DFT results

When triclinic Mn3OF5 (P1) is calculated with r²SCAN+U, the formation energy is -2.7 eV/atom.
We ran DFT-r2SCAN on Ru6ZnP4 (P-6m2) and found that its interband ε2 (0.5 eV) is 49, its interband ε2 (0.75 eV) is 42, its interband ε2 (1 eV) is 35, its interband ε2 (1.25 eV) is 34, its interband ε2 (1.5 eV) is 29 and its interband ε2 (2 eV) is 26.
We ran DFT-r2SCAN on monoclinic Zr4PSe5 (C2/m) and found that its elastic constant (C46) is -8.8 GPa.
When trigonal NiCu (P-3m1) is calculated with DFT-r2SCAN, the calculated band gap is 0.0 eV.
We ran DFT-r2SCAN on monoclinic Cs2As2OF10 (P21/m) and found that its electron density of states mass is 0.95 m_e, its effective density of conduction states at 300 K is 2.3e+19 per cm³, its distance to the next conduction band is 0.38 eV, its hole density of states mass is 26 m_e, its effective density of valence states at 300 K is 3.2e+21 per cm³ and its distance to the next valence band is 0.00 eV.
We ran DFT-r2SCAN on tetragonal Sc2PtIn (P4/mmm) and found that its nearest neighbours (Sc–Pt) is 2.83 Å and its nearest neighbours (Sc–In) is 3.13 Å.
When orthorhombic SrLa4As5 (Immm) is calculated with r²SCAN+rVV10, the shear modulus is 30.8 GPa, the Young's modulus is 79.8 GPa, the Poisson ratio is 0.29, the density is 5.68 g/cm³, the hydrostatic bulk modulus is 64.4 GPa and the universal anisotropy index is 1.2.
We ran DFT-r2SCAN on rock-salt zirconium(IV) carbide (Fm-3m) and found that its states at the Fermi level per eV per atom of its element (Zr 4d) is 0.081 and its states at the Fermi level per eV per atom of its element (C 2p) is 0.17.
When tetragonal Ca2MgPN (P4/mmm) is calculated with DFT-r2SCAN, the quadrupole coupling size (N) is 1.76 MHz and the highest NQR line (N) is 1.32 MHz.
When tetragonal titanium diantimonide (I4/mcm) is calculated with DFT-r2SCAN, the quadrupole coupling size (Sb) is 254 MHz and the highest NQR line (Sb) is 74.4 MHz.
We ran DFT-r2SCAN on Na2Mg2IO6 (C2/m) and found that its net spin moment (with spin-orbit coupling) is 0.99 μB per formula unit.
We ran r²SCAN+rVV10 on monoclinic SrLa5As6 (C2/m) and found that its mean Bader charge (Sr) is 1.42 e, its mean Bader charge (La) is 1.67 e and its mean Bader charge (As) is -1.63 e.
We ran DFT-r2SCAN on cubic Mg3Si6As8 (P4332) and found that its electrons per atom (filled shells, Si 3p) is 2.5, its electrons per atom (filled shells, As 4s) is 1.7, its band centre from the valence band top (filled shells, As 4s) is -10.12 eV, its electrons per atom (filled shells, As 4p) is 4.0 and its band centre from the valence band top (filled shells, As 4p) is -2.24 eV.
We ran DFT-r2SCAN on HfZrPt2 (Amm2) and found that its interband ε2 (3 eV) is 13 and its interband ε2 (5 eV) is 13.
We ran DFT-r2SCAN on Mg2Ir3Zn6 (C2/m) and found that its interband ε2 (0.5 eV) is 69, its interband ε2 (0.75 eV) is 39, its interband ε2 (1 eV) is 33, its interband ε2 (1.25 eV) is 24, its interband ε2 (1.5 eV) is 18 and its interband ε2 (2 eV) is 13.
We ran DFT-r2SCAN on tetragonal SrNdH5 (I41md) and found that its electron effective mass is 0.79 m_e.
When tetragonal Sc5NiRh4 (P4/mmm) is calculated with DFT-r2SCAN, the colour CIELAB (L*) is 71, the colour CIELAB (a*) is 10, the colour CIELAB (b*) is 16 and the colour CIELAB (C*) is 20.
When monoclinic MgNi4Sn5 (C2/m) is calculated with DFT-r2SCAN, the plasma frequency is 4.11 eV, the rms Fermi velocity is 5.75 ×10⁵ m/s, the resistivity times mean free path is 17.9 ×10⁻¹⁶ Ω m², the lowest plasma frequency is 3.76 eV, the highest plasma frequency is 4.31 eV and the resistivity times mean free path along best axis is 16.3 ×10⁻¹⁶ Ω m².
We ran DFT-HSE06 on rhombohedral Ba2CaSbO6 (R-3) and found that its sizes of the largest moments within atomic spheres (O) is 0.17 μB.
When tetragonal Mg2ZrCo (P4mm) is calculated with DFT-r2SCAN, the reflectance (450 nm) is 55 %, the reflectance (550 nm) is 51 %, the reflectance (633 nm) is 54 % and the reflectance (650 nm) is 54 %.
We ran r²SCAN+rVV10 on monoclinic KCrP2Se3S4 (C2) and found that its volume is 25 Å³/atom.
We ran DFT-r2SCAN on tetragonal La5Sn3O (I4/mcm) and found that its calculated band gap with spin-orbit coupling is 0.00 eV.
When monoclinic La3RhC4 (C2/m) is calculated with DFT-r2SCAN, the volume is 18 Å³/atom.
We ran DFT-HSE06 on orthorhombic RaNiF4 (Cmc21) and found that its calculated least direct gap is 6.11 eV and its calculated band gap with spin-orbit coupling is 6.06 eV.
We ran DFT-r2SCAN on NaH2PO4·H2O (Pna21) and found that its mean Bader charge (Na) is 0.91 e, its mean Bader charge (H) is 0.64 e, its mean Bader charge (P) is 3.87 e and its mean Bader charge (O) is -1.47 e.
When tetragonal iron monoaluminide (P4/mmm) is calculated with DFT-r2SCAN, the largest spin moment within a sphere is 2.27 μB. As measured, FeAl (Pm-3m) has an ordered moment of 0 μB (for Fe).
When triclinic C7H7ClO4 (P-1) is calculated with r²SCAN+rVV10, the gap slope with pressure is -166 meV/GPa, the calculated gap slope with log volume is 2.19 eV, the calculated least direct gap slope with log volume is 1.29 eV and the hydrostatic bulk modulus is 13.2 GPa.
We ran DFT-r2SCAN on orthorhombic HfZrSi (Fmmm) and found that its elastic constant (C11) is 270 GPa, its elastic constant (C12) is 78.3 GPa, its elastic constant (C13) is 77.2 GPa, its elastic constant (C22) is 250 GPa, its elastic constant (C23) is 78.3 GPa and its elastic constant (C33) is 270 GPa.
When Na4CdPt3O8 (C2/m) is calculated with DFT-r2SCAN, the field gradient Vzz (Cd) is 24.5 ×10²¹ V/m² and the field gradient's asymmetry (Cd) is 0.17.
We ran DFT-r2SCAN on tetragonal Y2Cu3Zn4Al (P-4m2) and found that its width of hyperbolic range is 0.00 eV and its mean interband ε2 from 800 to 2500 nm is 37.
We ran DFT-r2SCAN on orthorhombic Mg2Zn3Ga3 (Pmmm) and found that its nearest neighbours (Zn–Ga) is 2.80 Å and its nearest neighbours (Mg–Zn) is 2.85 Å.
When trigonal TlGeSbO6 (P-31c) is calculated with DFT-r2SCAN, the mean Bader charge (Tl) is 1.78 e, the mean Bader charge (Ge) is 2.54 e, the mean Bader charge (Sb) is 3.07 e and the mean Bader charge (O) is -1.23 e.